Simulation summary

## TiPtSi2 in Pmc21, (010) surface, 9.4 Å film
r2SCAN results
work function: 4.85 eV

## beta-AlGaO₃, (001) surface, d_slab = 11.1 Å
LDA results
computed energy gap: 1.87 eV
lab value: AlGaO3 (alloy, R-3c): band gap = 6.45 eV (film, XPS energy-loss onset)

## tetragonal WSi2 in I4/mmm, under -0.5% of biaxial strain in the (001) plane
PBEsol results
lattice parameter a: 3.188 angstrom
cell parameter along the c axis: 7.846 angstrom
lab value: unstrained WSi2 (tetragonal, I4/mmm): a = 3.21, c = 7.829 Å

## wurtzite GeSi in P6₃mc, no. 186
PBEsol results
lattice parameter a: 3.899 angstrom
cell parameter along the c axis: 6.441 angstrom
mass density: 3.944 g/cc
average nearest-neighbor distance ⟨dNN⟩: 2.393 angstrom
average bond length from Ge to its 4 closest atoms: 2.397 angstrom

## monoclinic niobium molybdenum arsenide NbMoAs₄ in C2/m, no. 12, (100) surface, d_slab = 4.2 Å
PBE results
average DOS within approximately ±0.2 eV of the Fermi level: 1.044 states/eV per atom

## tetragonal Ag₂CuAl₉ intermetallic in P4/mmm, no. 123, Si_Al (site 2 of 4), 1/36 substitution
PBEsol results
lattice parameter a: 3.981 angstrom
cell parameter along the c axis: 11.99 angstrom
⟨d⟩ from the doped site to its 12 NNs: 2.841 angstrom
volume change per atom: -0.253 %

## alpha-aluminium, (001) surface, d_slab = 8.0 Å
WC results
remark: doubtful: it includes the strain energy of another functional's geometry
specific surface energy: 1.10 J/m^2
lab value: Al (Fm-3m): mean surface energy = 0.98 J/m² (solid-vapor surface)

## CeB6 in Pm-3m, (111) surface, 7.1 Å film
PBEsol results
work function: 4.25 eV
lab value: work function = 2.71 eV (single crystal, (111) face, thermionic emission)

## Sr2CuO2Br2 in I4/mmm
PBE results
lattice parameter a: 3.996 angstrom
cell parameter along the c axis: 19.18 angstrom
mass density: 4.670 g/cc
average nearest-neighbor distance ⟨dNN⟩: 2.510 angstrom
minimum interatomic distance: 1.998 angstrom
lab value: a = 3.991, c = 17.136 Å (single crystal, single-crystal X-ray diffraction)

## B2 BeNi, (110) surface, d_slab = 7.3 Å
r²SCAN+rVV10 results
specific surface energy: 2.83 J/m^2

## cubic BAs in F-43m, neutral B vacancy, 54-atom cell
r2SCAN results
remark: doubtful
net spin magnetization integrated over the cell: 0.020 μ_B
largest local magnetic moment (spin contribution): 0.001 μ_B

## orthorhombic indium gallium antimonide InGaSb₂ in Pmn2₁, no. 31, (100) surface, d_slab = 6.7 Å
PBEsol results
electron affinity (EA): 4.38 eV